Computed values

* intermetallic Cu$_6$Al$_5$ [#15], +2% biaxial strain parallel to (001): EAM (force field) V/N 14.6 Å^3/atom
* C15 TiCo$_2$, uniaxially strained by -3% along [001]: PBE V/N 12.1 Å^3/atom [lab value: unstrained TiCo2 (Fd-3m): volume = 12.55 Å³/atom (diffraction)]
* tin silicide (SnSi$_3$) [#156], uniaxially strained by +0.8% along [11$\bar{2}$0]: PET-OMAD-S (machine-learned potential) V/N 23.3 Å^3/atom
* GeSi7 [R3m], -1.5% biaxial strain in the (0001) plane: MACE-MPA-0 (machine-learned potential) V/N 20.3 Å^3/atom
* BeHgZn2Te4 [C2], +1.6% biaxial strain in the (001) plane: SevenNet-0 (machine-learned potential) V/N 29.7 Å^3/atom
* InAlAsSb [#156]: PBE+D3(BJ) V/N 29.0 Å^3/atom
* TaNbC2 [R-3m], at 6 GPa: PET-OMat-S (machine-learned potential) V/N 11.1 Å^3/atom
* Pt2NiCuAl5 [P3m1], -1.5% uniaxial strain along [0001]: PET-MAD-S 1.6 (machine-learned potential) V/N 16.3 Å^3/atom